{"formula": "SnTiMg₄O₈", "sg": "No. 10", "xc": "PBEsol", "calculated minimum direct band gap [eV]": 2.819}
{"formula": "ordered In₀.₅Ga₀.₅N", "sg": "No. 186", "case": "at 8 GPa", "xc": "HSE06@PBE", "calculated minimum direct band gap [eV]": 1.499, "experiment": "In0.5Ga0.5N (alloy, wurtzite, P63mc): band gap = 1.75 eV (film, 295 K, optical absorption)"}
{"formula": "Al₂YLaO₆", "sg": "No. 155", "case": "(0001) plane strained biaxially by -1.5%, remaining dimensions unchanged", "xc": "PBE", "calculated minimum direct band gap [eV]": 4.633}
{"formula": "KLaTi2O6", "sg": "I-42m", "case": "+1.6% biaxial strain in the (001) plane", "xc": "LDA", "calculated minimum direct band gap [eV]": 1.657}
{"formula": "rh-In₂O₃", "case": "ε_[0001] = +1.5%, uniaxial", "xc": "PBE", "calculated minimum direct band gap [eV]": 1.226, "experiment": "unstrained In2O3 (cubic, Ia-3): band gap = 2.8 eV (direct)"}
{"formula": "MoSeTe", "case": "2D sheet, uniaxially strained in-plane by +2.4%, normal to a shortest lattice vector, remaining dimensions unchanged", "xc": "HSE06@PBE", "calculated minimum direct band gap [eV]": 1.486}
{"formula": "AgLaO₂", "sg": "No. 194", "case": "at 5 GPa", "xc": "r2SCAN", "calculated minimum direct band gap [eV]": 3.367}
{"formula": "ordered Sn₀.₅Ge₀.₅O", "sg": "No. 129", "case": "(001)-plane biaxial strain: -0.75%", "xc": "rVV10", "calculated minimum direct band gap [eV]": 2.026}
{"formula": "SrLi₄Se₂I₂", "sg": "No. 123", "case": "ε_[110] = +1%, uniaxial", "xc": "PBE", "calculated minimum direct band gap [eV]": 2.096}
{"formula": "ordered CdS₀.₅Se₀.₅", "sg": "No. 115", "xc": "HSE06", "calculated minimum direct band gap [eV]": 1.809}
{"formula": "Al₃BN₄", "sg": "No. 156", "xc": "PBE", "calculated minimum direct band gap [eV]": 4.196}
{"formula": "HfZrO4", "sg": "Pban", "xc": "HSE06@PBE", "calculated minimum direct band gap [eV]": 6.339}
{"formula": "NaRbHI", "sg": "No. 99", "case": "ε_[001] = +1%, uniaxial", "xc": "HSE06@PBE", "calculated minimum direct band gap [eV]": 4.594}
{"formula": "Zn₂PCl", "sg": "No. 156", "case": "(0001)-plane biaxial strain: +2%", "xc": "HSE06", "calculated minimum direct band gap [eV]": 0.499}
{"formula": "ordered KTa₀.₅Nb₀.₅O₃", "sg": "No. 160", "case": "(11-20)-plane biaxial strain: -3%", "xc": "r2SCAN", "calculated minimum direct band gap [eV]": 2.520}
{"formula": "Sc₄Li₁₂SO₁₁", "sg": "No. 38", "case": "at the lattice parameters of Li₁₂Mn₄SO₁₁", "xc": "B3LYP", "remark": "doubtful: the step to a band edge, which was taken from another method's bands, may not hold here", "calculated minimum direct band gap [eV]": 1.609}
{"formula": "SbGa₃Al₂N₆", "sg": "No. 8", "xc": "r2SCAN+D3(BJ)", "calculated minimum direct band gap [eV]": 0.685}
{"formula": "MnSe", "sg": "P63/mmc", "xc": "HSEsol", "calculated minimum direct band gap [eV]": 2.317, "maximum local spin moment [μB]": 4.340, "experiment": "MnSe (F-43m): band gap = 3.4 eV (film)"}
{"formula": "ordered SrZr₀.₅Ti₀.₅O₃", "sg": "No. 225", "xc": "LAK", "calculated minimum direct band gap [eV]": 3.107}
{"formula": "CaZn2P2", "sg": "P-3m1", "case": "-2% biaxial strain in the (0001) plane", "xc": "PBEsol+D3(BJ)", "calculated minimum direct band gap [eV]": 1.411}
{"formula": "ordered InGa₀.₅Al₀.₅O₃", "sg": "No. 146", "case": "uniaxial [1-100] strain of -2.25%, laterally clamped", "xc": "PBEsol", "calculated minimum direct band gap [eV]": 2.270}
{"formula": "ordered Al₀.₇₅In₀.₂₅N", "sg": "No. 139", "xc": "PBEsol", "calculated minimum direct band gap [eV]": 3.207}
{"formula": "ReMo₂TaS₈", "sg": "No. 25", "case": "(010)-plane biaxial strain: -0.5%", "xc": "r2SCAN+rVV10", "calculated minimum direct band gap [eV]": 1.565}
{"formula": "InBr", "sg": "No. 63", "xc": "PBE", "calculated minimum direct band gap [eV]": 1.341, "experiment": "smallest direct gap = 2.33 eV (2 K, polarised reflection)"}
{"formula": "TaScO₄", "sg": "No. 119", "xc": "HSE06", "calculated minimum direct band gap [eV]": 4.473}
{"formula": "InSc₅N₆", "sg": "No. 10", "case": "(001)-plane biaxial strain: +2.4%", "xc": "HSE06", "calculated minimum direct band gap [eV]": 1.456}
{"formula": "alpha-Ga₂O₃", "case": "ε_[11-20] = +2.4%, uniaxial", "xc": "HSE06@PBE", "calculated minimum direct band gap [eV]": 4.395, "experiment": "unstrained Ga2O3 (α (corundum), R-3c): smallest direct gap = 5.3 eV"}
{"formula": "SbS₂", "sg": "No. 15", "xc": "HSE06", "calculated minimum direct band gap [eV]": 1.308}
{"formula": "BP", "sg": "No. 216", "case": "at the lattice parameters of BAs", "xc": "PBE0@PBE", "calculated minimum direct band gap [eV]": 4.757, "experiment": "BP (F-43m): smallest direct gap = 4.25 eV (film, photo- and electroreflectance)"}
{"formula": "LuKF₄", "sg": "No. 166", "xc": "PBE0@PBE", "calculated minimum direct band gap [eV]": 10.62}
{"formula": "gamma-CuI", "sg": "F-43m", "xc": "HSE06", "calculated minimum direct band gap [eV]": 2.593, "experiment": "band gap = 2.95 eV"}
{"formula": "ordered KCl₀.₅Br₀.₅", "sg": "No. 166", "case": "ε_[11-20] = +3%, uniaxial", "xc": "HSE06@PBE", "calculated minimum direct band gap [eV]": 5.571}